Q: What does PBEsol+D3(BJ) give for orthorhombic indium sulfide (In2S3) (Imm2)?
A: The computed band gap is 0.69 eV.
In the lab, In2S3 (β, I41/amd) shows a band gap of 2.0 eV (direct).

Task: estimate the PBEsol result for wurtzite-derived Mg2PN3 (+2% biaxial strain in (100), no Poisson relaxation).
Answer: computed band gap 3.28 eV
Measurements on unstrained Mg2PN3 (Cmc21) find an optical gap of 5.0 eV (at an unstated temperature, by diffuse reflectance spectroscopy).

Task: estimate the HISS result for tetragonal Rb2AuH5 (I4mm).
Answer: computed band gap 2.91 eV

Q: What does CAM-B3LYP give for orthorhombic silica (SiO2) (Ima2)?
A: The computed band gap is 10.36 eV.
Experiment gives SiO2 (quartz, P3121) a band gap of 9.0 eV (approximate).

Task: estimate the HSEsol result for tetragonal PdSi2 (I4/mcm) (in the unit cell of CoSi2).
Answer: computed band gap 0.00 eV

Q: What does PBEsol give for Ba2AgO4 (I4/mmm)?
A: The computed band gap is 0.00 eV.

Q: What does OFR2 give for hexagonal ScCu2 (P6/mmm)?
A: The computed band gap is 0.00 eV.

Task: estimate the HSE06 result for monoclinic tellurium dioxide (TeO2) (C2).
Answer: computed band gap 4.00 eV
Experimentally, TeO2 (α, P41212) has an optical gap of 3.75 eV.